DFT results

When W2Se3Te in C2/m is calculated with MACE-MPA-0+D3(BJ) (machine-learned potential) (remark: without LO-TO splitting), the ω_max(Γ) is 278 1/cm.
When zirconium(III) nitride in P6_3/mmc is calculated with PBE, the D(E) averaged from about 0.4 eV below to about 0.4 eV above E_F is 0.275 states/eV per atom.
We ran rSCAN on an atomically thin sheet of alpha-germanium(II) selenide in Pnma (number of layers: 1) and found that its conduction band minimum below the vacuum level is 3.37 eV. When GeSe (Pnma) is measured, the electron affinity is 4.27 eV (ionisation energy less the band gap).
We ran PBE on a neutral O monovacancy (3-fold site) in Li2ZrTeO6 in R3 (40-atom supercell) and found that its average outward breathing displacement of the defect's nearest neighbours is 0.115 angstrom and its maximum atomic displacement in the host lattice is 0.959 angstrom.
When a Cu atom occupying a Cd lattice site in Zn3CdSe4 in P-43m (1 of 4 replaced) is calculated with PBEsol (remark: doubtful: it includes the strain energy of another functional's geometry), the energy of substitution is 1.16 eV.
We ran PBE on the (110) face of Mo6C5 in C2/m (4.4 Å thick layer) and found that its E_surf is 2.16 J/m^2.
We ran PBEsol on L11 NiCu (remark: doubtful: it includes the strain energy of another functional's geometry) and found that its heat of formation is 0.02 eV per atom.
When a neutral Ti monovacancy in HfTiSi4 in Amm2 (30-atom supercell) is calculated with rev-vdW-DF2, the D(E) averaged from about 0.4 eV below to about 0.4 eV above E_F is 0.251 states/eV per atom.
We ran PBE+D3(BJ) on an atomically thin sheet of SbTaSe4 in Cm (number of layers: 1) and found that its heat of formation is -0.27 eV per atom.
When Sn4Si3GeO16 in Immm is calculated with PBEsol, the ρ_calc is 6.061 g/cc, the mean distance to the closest neighbouring atom is 1.851 angstrom, the a-axis lattice constant is 6.318 angstrom, the length of lattice vector b is 6.462 angstrom, the cell parameter along the c axis is 11.91 angstrom and the average nearest-neighbor distance around Ge (CN = 6) is 1.918 angstrom.
We ran LDA on a sheet of Janus SnSSe in P3m1 (2 layers) (remark: doubtful) and found that its conduction band minimum below the vacuum level is 5.84 eV.
We ran PBEsol on the (0001) surface of hcp Au in P63/mmc (9.6 Å film) (remark: doubtful) and found that its D(E) averaged from about 0.2 eV below to about 0.2 eV above E_F is 0.298 states/eV per atom.
When a neutral Fe monovacancy in sodium iron arsenide in P4/nmm (24-atom supercell) is calculated with r²SCAN+rVV10, the D(E) averaged from about 0.4 eV below to about 0.4 eV above E_F is 0.543 states/eV per atom.
When AuBe5-type ZrNi5 in F-43m is calculated with r2SCAN, the maximum site-projected spin moment is 0.689 μB.
We ran MACE-MPA-0 (machine-learned potential) on the (11-20) face of MgCd2Te3 in P3m1 (4.7 Å thick layer) and found that its E_surf is 0.19 J/m^2.
When the (11-20) surface of PtCuAl3 in P3m1 (4.2 Å film) is calculated with PBE, the electron work function is 4.64 eV.
We ran LDA on the (11-20) surface of InAl2AsSb2 in P3m1 (8.7 Å film) and found that its conduction band minimum below the vacuum level is 4.05 eV.
We ran PET-MAD-S 1.6 (machine-learned potential) on the (110) face of CsRbPt3S4 in Fmm2 (11.0 Å thick layer) and found that its E_surf is 0.85 J/m^2.
When α-Ti in P63/mmc is calculated with PBE, the volume per atom is 17.3 A^3/atom. In the lab, it shows a volume of 17.66 Å³/atom (diffraction).
We ran PBE on the (110) face of VNiSi in F-43m (5.8 Å thick layer) and found that its E_surf is 1.96 J/m^2.
When a Sn atom occupying a Sb lattice site in La3Si3Sb in P-6m2 (1 of 4 replaced) is calculated with PBEsol, the D(E) averaged from about 0.4 eV below to about 0.4 eV above E_F is 0.513 states/eV per atom.
We ran PET-OMAD-S (machine-learned potential) on GeSi2 in C2/m and found that its volume per atom is 20.8 A^3/atom.
We ran HSE06@PBE on Bi2OSe2 in P4/nmm and found that its calculated E_gap is 1.02 eV.
When a Bi atom occupying a Te lattice site in MoSeTe in P6_3mc (1 of 8 replaced) is calculated with r²SCAN+rVV10 (remark: doubtful: it includes the strain energy of another functional's geometry), the energy of substitution is 1.46 eV.
We ran PBE on the (11-20) surface of InGaPAs in P3m1 (8.1 Å film) and found that its IP is 5.21 eV.
We ran vdW-DF-cx on FePtNi2 in Pmmm and found that its magnetic moment per atom is 1.07 μB/atom.
We ran PBE+D3(BJ) on HfSeTe in Cm and found that its average layer spacing d_avg is 6.423 angstrom.
We ran PBE on a (0001) film of Zn (about 7 Å thick, with Hg for the outermost Zn) and found that its electron work function is 3.77 eV.
When B1 silver monochloride is calculated with LDA (remark: doubtful: it includes the strain energy of another functional's geometry), the heat of formation is -0.47 eV per atom. As measured, AgCl (Fm-3m) has a formation enthalpy of -30.36 kcal/mol (298.15 K).
We ran r2SCAN on the (001) surface of TaNiB2 in Pnma (12.2 Å film) and found that its D(E) averaged from about 0.2 eV below to about 0.2 eV above E_F is 0.459 states/eV per atom.
We ran PBE on a (001) thin film of zirconium titanate (~8 Å thick ({001} of the parent tetragonal lattice), outermost O replaced by S) and found that its mean distance to the closest neighbouring atom is 2.047 angstrom, its distance between the outermost atomic planes is 7.821 angstrom and its minimum distance d_min from a substitution site to any atom in the rest of the slab is 2.280 angstrom.
When the (11-20) face of Ga3AlAs3Sb in P3m1 (4.1 Å thick layer) is calculated with PBE, the mean distance to the closest neighbouring atom is 2.462 angstrom, the film thickness t from the outermost nuclear positions is 2.961 angstrom and the smallest interatomic separation is 2.428 angstrom.